WSSe (P-6m2) by vdW-DF-cx -> direction-averaged hole mass mh (harmonic mean) 0.727 m0
SnSi₃ (P-4m2) by GFN1-xTB (tight binding) -> stiffness matrix element C44 38.49 GPa
CdS (P6₃/mmc) by r2SCAN+D3(BJ) -> atomic volume 20 Å3/atom [lab value: CdS (F-43m): volume = 24.81 Å³/atom (diffraction)]
InLiO (P4/mmm) by PBEsol -> atomic volume 13 Å3/atom
cubic PbTiO3 (Pm-3m) by PBEsol (remark: doubtful) -> average electron effective mass 0.64 m0
cubic CsPbBr3 (Pm-3m), +3% shear strain between [110] and [001] by PBEsol -> lowest zone-center optical phonon frequency (negative if imaginary) -25.00 cm-1
Li₂ZnSnS₄ (I-42m), +1.5% uniaxial strain along [100], other dimensions held by r2SCAN -> calculated energy gap 2.2 eV [lab value: unstrained Li2ZnSnS4 (Pc): band gap = 2.87 eV (powder, diffuse reflectance)]
HfTa₂V₄N₇ (C2/m) by SevenNet-0 (machine-learned potential) -> Voigt–Reuss–Hill shear modulus 68.25 GPa, E_VRH 189.0 GPa, Poisson's ratio (Voigt–Reuss–Hill average) 0.385, polycrystalline longitudinal elastic wave velocity vl 6.041 km/s, shear sound speed (polycrystalline) 2.616 km/s, ΘD (elastic) 408.2 K
PbO, two-dimensional (2D) nanosheet, +2% uniaxial strain along a shortest lattice vector, other dimensions held by rev-vdW-DF2 -> CBM depth below vacuum 2.2 eV
GaAl₃O₆ (Cm), -0.75% biaxial strain in the (001) plane by PBEsol (remark: doubtful) -> direction-averaged hole mass mh (harmonic mean) 3.323 m0
In₂Ga₄AlP₇ (Imm2) by PBEsol -> formation energy from the elements -0.4 eV atom⁻¹
Sn2GeC (P3m1) by PET-MAD-S 1.6 (machine-learned potential) -> atomic volume 22 Å3/atom